Simulation summary

chalcopyrite TlCuSe$_{2}$; RPBE; lattice constant a: 6.049 Å; lattice constant c: 12.201 Å; vs measured: a = 5.844, c = 11.65 Å (chalcopyrite, 298 K, low-temperature form)
B2 ScPt (#221); revPBE; lattice constant a: 3.323 Å; vs measured: a = 3.268 Å
L12 Fe$_{3}$Pt (#221); LDA; lattice constant a: 3.560 Å; vs measured: a = 3.75 Å (L12 cubic, 300 K)
orthorhombic aluminium oxychloride (#59); HSEsol; lattice constant a: 3.122 Å; lattice constant b: 3.604 Å; lattice constant c: 8.325 Å; vs measured: a = 3.61, b = 3.62, c = 7.67 Å (diffraction, on the paper's own axes)
tetragonal HgIn$_{2}$Te$_{4}$ (#121); rVV10; lattice constant a: 6.321 Å; lattice constant c: 12.831 Å; vs measured: a = 6.186, c = 12.37 Å (defect stannite)
hexagonal bismuth tellurochloride (#186); vdW-DF2; lattice constant a: 4.453 Å; lattice constant c: 12.892 Å; vs measured: a = 4.245, c = 12.399 Å (hexagonal layered low-pressure phase, single crystal, single-crystal XRD)
cubic aluminum antimonide (#216); r2SCAN+D4; lattice constant a: 6.157 Å; vs measured: a = 6.13 Å (zincblende, 293 K)
monoclinic Re$_{4}$Si$_{7}$ (#8); rev-vdW-DF2; lattice constant a: 23.237 Å; lattice constant b: 3.154 Å; lattice constant c: 8.324 Å; cell angle β: 92.85 degrees
monoclinic Gd(NO$_{3}$)(OH)$_{2}$ (#4); r²SCAN; lattice constant a: 6.343 Å; lattice constant b: 3.739 Å; lattice constant c: 7.744 Å; cell angle β: 96.70 degrees
Fe2SiO4 (Pnma); B3LYP; lattice constant a: 10.623 Å; lattice constant b: 6.119 Å; lattice constant c: 4.862 Å; vs measured: a = 10.39, b = 6.055, c = 4.798 Å (296 K, diffraction, on the paper's own axes)
orthorhombic calcium silicon nitride (#61); GGA-PBE; lattice constant a: 5.166 Å; lattice constant b: 10.280 Å; lattice constant c: 14.865 Å; vs measured: a = 5.123, b = 10.207, c = 14.823 Å (150 K, diffraction, on the paper's own axes)
AgBiP2Se6 (R-3); r2SCAN+rVV10; lattice constant a: 6.665 Å; lattice constant c: 40.044 Å; vs measured: a = 6.652, c = 39.615 Å (293 K, diffraction)
thenardite-type cadmium orthosilicate; SCAN; lattice constant a: 5.998 Å; lattice constant b: 9.790 Å; lattice constant c: 11.858 Å; vs measured: a = 6.011 Å (single crystal, single-crystal X-ray diffraction, on the paper's own axes)
SrB6 (Pm-3m); HSE; lattice constant a: 4.182 Å; vs measured: a = 4.19 Å (cubic hexaboride)
HgCl2 (Pnma); RPBE (remark: it relaxed far from the starting structure); lattice constant a: 14.631 Å; lattice constant b: 7.769 Å; lattice constant c: 5.133 Å; vs measured: a = 12.776, b = 5.986, c = 4.333 Å (on the paper's own axes)
sillenite bismuth silicon oxide; rVV10; lattice constant a: 10.242 Å; vs measured: a = 10.1 Å (cubic, single crystal)
α-ThSi2-type lanthanum disilicide; SCAN; lattice constant a: 4.383 Å; lattice constant c: 13.549 Å; vs measured: a = 4.28 Å (ThSi2 type)
CdSc2S4 (Fd-3m); GGA-PBE; lattice constant a: 10.819 Å; vs measured: a = 10.733 Å (spinel)
MoPt2-type VPt$_{2}$; rVV10; lattice constant a: 2.774 Å; lattice constant b: 3.842 Å; lattice constant c: 8.520 Å; vs measured: a = 2.73, b = 3.8, c = 8.323 Å (diffraction, on the paper's own axes)
tetragonal La$_{4}$InSbS$_{9}$ (#92); HSEsol; lattice constant a: 10.216 Å; lattice constant c: 28.049 Å; vs measured: a = 10.273, c = 28.312 Å (293 K, diffraction)
paraelectric cesium dihydrogen phosphate; BEEF-vdW; lattice constant a: 5.039 Å; lattice constant b: 6.520 Å; lattice constant c: 7.970 Å; cell angle β: 107.18 degrees; vs measured: a = 7.907, b = 6.388, c = 4.888 Å (monoclinic, paraelectric room-temperature phase, 300 K, powder X-ray diffraction, on the paper's own axes)
LiBO2 (P21/c); r2SCAN+D4; lattice constant a: 5.842 Å; lattice constant b: 4.349 Å; lattice constant c: 6.327 Å; cell angle β: 116.02 degrees; vs measured: a = 5.853, b = 4.346 Å (monoclinic, infinite BO2 chains, single crystal, P2_1/c setting, single-crystal XRD, on the paper's own axes)
β-yttrium fluoride; LAK; lattice constant a: 6.440 Å; lattice constant b: 6.910 Å; lattice constant c: 4.384 Å; vs measured: a = 6.367, b = 6.858, c = 4.393 Å (orthorhombic beta-YF3 type, 293 K, Pnma setting, X-ray diffraction, on the paper's own axes)
bytízite (Cu$_{3}$SbSe$_{3}$); r2SCANh; lattice constant a: 8.016 Å; lattice constant b: 10.597 Å; lattice constant c: 6.857 Å; vs measured: a = 7.981, b = 10.604, c = 6.834 Å (powder, X-ray diffraction, on the paper's own axes)
tetragonal SrCu$_{2}$O$_{2}$ (#141); r2SCAN0; lattice constant a: 5.435 Å; lattice constant c: 9.801 Å; vs measured: a = 5.469, c = 9.826 Å (powder)
cubic copper aluminate (#227); LAK; lattice constant a: 8.128 Å; vs measured: a = 8.09 Å (H1_1 (spinel type), diffraction)
hexagonal Laves phase CaMg$_{2}$; revTPSS; lattice constant a: 6.228 Å; lattice constant c: 10.002 Å; vs measured: a = 6.23, c = 10.12 Å (C14)
cubic potassium tetracyanomercurate (#227); LDA; lattice constant a: 12.434 Å; vs measured: a = 12.79 Å (H1_1 (spinel type), diffraction)
rhombohedral dicalcium nitride (#166); r2SCAN+D4; lattice constant a: 3.583 Å; lattice constant c: 19.234 Å; vs measured: a = 3.638 Å (anti-CdCl2 type)
frohbergite (iron ditelluride); revPBE; lattice constant a: 5.289 Å; lattice constant b: 6.293 Å; lattice constant c: 3.918 Å; vs measured: a = 5.26 Å (ε, oP6, on the paper's own axes)
monoclinic osmium tetroxide (#15); vdW-DF2; lattice constant a: 9.493 Å; lattice constant b: 4.566 Å; lattice constant c: 8.704 Å; cell angle β: 116.44 degrees
B20 cobalt monosilicide (#198); rVV10; lattice constant a: 4.451 Å; vs measured: a = 4.447 Å (FeSi type (B20), X-ray diffraction)